Simulation summary

Compound; Space group; Theory; Volume per atom [Å3/atom]; experimental value
BaGa₂As₂; R3̄m, No. 166; DFT (PBEsol); 25.5; BaGa2As2 (P21/c): volume 25.62 Å³/atom (200 K, diffraction)